crystal  space group  case  method  result  observed
Mo3TlN  Pm-3m  on the lattice of Ti3TlN  DFT-PBE  VRH Poisson's ratio 0.278; longitudinal sound speed in the polycrystalline material 5.751 km/s; transverse sound velocity v_t of the polycrystalline aggregate 3.191 km/s; Debye temperature from elastic wave velocities 429.7 K  -
CdFeO4Pb2  #47  -  PBE+U  theoretical VBM–CBM gap 0.00 eV  -
ordered Ge0.25Si0.75O2  #81  under biaxial strain of +1% in the (001) plane  PW91  strain energy per atom 0.356 meV atom⁻¹; mean in-plane stress (negative in compression) 0.412 GPa  -
Ga2S2Se  Imm2  +2.4% biaxial strain in the (100) plane  PET-MAD-S 1.6 (machine-learned potential)  lowest zone-centre optic mode frequency (negative when imaginary) 53.28 cm-1  -
anhydrite (CaSO4)  Cmcm  -1.5% biaxial strain in the (010) plane  DFT-PBEsol  mean atomic volume 12.3 A^3/atom  unstrained CaSO4 (Cmcm): volume 12.76 Å³/atom (diffraction)
LaO4Ta  #65  -  DFT-PBEsol  effective mass of electrons 0.79 m_e  -
HfTiO4  P-4m2  -  r²SCANh  theoretical VBM–CBM gap 3.66 eV  HfTiO4 (orthorhombic, Pbcn): optical gap 3.42 eV (nanostructure, nanocrystalline sputtered film, allowed indirect transition, optical transmission)
CdCl2-type NiCl2  R-3m  -  DFT-HSE06  theoretical VBM–CBM gap 4.01 eV  band gap 4.7 eV (single crystal, 100 K, photoconductivity)
Ca2O  #166  -  PBE+D3(BJ)  near-Fermi-level density of states (DOS, window half-width ≈ 0.2 eV) 0.392 states/eV per atom; average v_F 2.281 10⁵ m/s  -
Be3CoO4  #121  -  PBEsol+U  total magnetic moment per atom 0.38 Bohr magnetons per atom  -
Al2C4Nb3Ti3  #164  (0001)-plane biaxial strain: +3%, cell clamped out of plane  DFT-PBEsol  near-Fermi-level density of states (DOS, window half-width ≈ 0.4 eV) 0.336 states/eV per atom; strain energy per atom 29.45 meV atom⁻¹; mean in-plane stress (negative in compression) 11.54 GPa  -
SSb2SeTe  #160  -  PBE0@PBE  theoretical VBM–CBM gap 1.11 eV  -
α-quartz SiO2  P3221  -  MACE-MPA-0+D3(BJ) (machine-learned potential)  mean atomic volume 12.6 A^3/atom  volume 12.62 Å³/atom (diffraction)
S2Se2SnW  #10  -  LDA (VWN)  near-Fermi-level density of states (DOS, window half-width ≈ 0.2 eV) 0.409 states/eV per atom  -
YHg  Pm-3m  +2% biaxial strain in the (001) plane  DFT-r2SCAN  near-Fermi-level density of states (DOS, window half-width ≈ 0.2 eV) 0.759 states/eV per atom; average v_F 4.794 10⁵ m/s; strain energy per atom 6.110 meV atom⁻¹; mean in-plane stress (negative in compression) 1.827 GPa  -
BaCaO6Sn2  #225  -  MACE-MPA-0 (machine-learned potential)  longitudinal sound speed in the polycrystalline material 6.525 km/s; transverse sound velocity v_t of the polycrystalline aggregate 3.761 km/s; Debye temperature from elastic wave velocities 515.0 K  -
CHfMoN  #156  -  DFT-PBEsol  heat of formation -0.73 eV per atom  -
FSbSr2  #123  -  DFT-PBEsol  mean atomic volume 28.5 A^3/atom  -
Pb3PtSe3Te  #123  -  DFT-r2SCAN  theoretical VBM–CBM gap 0.00 eV  -
Fe3GaGeMo3  #6  lattice fixed to that of Mo3Fe3SnGe  DFT-PBE  near-Fermi-level density of states (DOS, window half-width ≈ 0.2 eV) 0.665 states/eV per atom; near-E_F spin polarization -2.04 %; largest atomic spin magnetic moment 2.326 μB  -
ordered Mg0.5Zn0.5O  #166  (0001)-plane biaxial strain: -1.5%, cell clamped out of plane  PBE+D3(BJ)  strain energy per atom 6.513 meV atom⁻¹; mean in-plane stress (negative in compression) -6.493 GPa  -
Li2NiO8W2  #2  -  PBE+U  largest atomic spin magnetic moment 1.800 μB  ordered moment 1.8 μB (for Ni, at 1.5 K, by neutron diffraction, on a powder)
Al9NiTaTi  #42  lattice fixed to that of TiTaNbAl9  DFT-PBEsol  near-Fermi-level density of states (DOS, window half-width ≈ 0.4 eV) 0.510 states/eV per atom  -
LaNdO3  #156  -  DFT-r2SCAN  total magnetic moment per atom 0.60 Bohr magnetons per atom  -